Computed values

[PBEsol] Y2AgGe (Amm2): electron-phonon resistivity at 300 K = 50.7 uOhm cm
[HSE06] PbSn4SeTe4 (I4/mmm): volume = 31.6 Å³/atom
[r2SCAN] LaRh₂P₂ (I4/mmm, No. 139): volume = 17.8 Å³/atom
[WC] ScZrCu₆ (P4/mmm, No. 123): calculated energy band gap = 0.00 eV
[r2SCAN] V2CGe (R3m): volume = 11.7 Å³/atom
[PET-MAD-S 1.6 (machine-learned potential)] MgCdSi₂P₄ (I-4, No. 82), -2.4% biaxial strain in the (001) plane: elastic strain energy = 7.494 meV atom⁻¹, average of the two in-plane principal stresses (tension taken as positive) = -2.449 GPa
[r2SCAN] Pb₂ZnSn₃Se₆ (C2/m, No. 12): volume = 27.3 Å³/atom
[PBEsol] copper disulfide (CuS₂) (Pnnm, No. 58): volume = 15.8 Å³/atom; vs measured: CuS2 (P21): volume = 15.50 Å³/atom (293 K, diffraction)
[r2SCAN] Hf₂GaSi₃ (R-3m, No. 166): phonon-induced electrical resistivity parallel to the basal plane at room temperature = 38.42 uOhm cm, phonon resistivity ρ_ph parallel to c at room temperature = 46.92 uOhm cm, electron-phonon interaction constant lambda = 1.043, conduction-electron mean free path at room temperature = 2.851 nm
[PBEsol] Al3N2As (Cm): transverse sound velocity v_t of the polycrystalline aggregate = 4.133 km/s, elastic Debye temperature θ_D = 571.0 K
[r²SCAN+D4] B₂NP (Pmn2₁, No. 31): calculated energy band gap = 0.53 eV
[r²SCAN+D3(BJ)] Ag₃Au₃TaNbS₈ (C222, No. 21): E_f = -0.48 eV/atom
[PET-OMAD-S (machine-learned potential)] Zr3AlCN (P-3m1): bulk modulus = 143 GPa
[EV93] ZnBe₄SSe₄ (I-4m2, No. 119): hole effective mass m_h* harmonically averaged over directions = 0.482 m_e
[GFN1-xTB (tight binding)] silicon carbide (SiC) (P-6m2, No. 187): near-Fermi-level density of states (DOS, window half-width ≈ 0.2 eV) = 0.402 states/eV per atom, mean magnitude of the group velocity on the Fermi surface = 5.725 10⁵ m/s, total energy with respect to the P63mc structure = 1350 meV atom⁻¹
[PET-OMAD-S (machine-learned potential)] Cd2HgS3 (Imm2): E_f = -0.48 eV/atom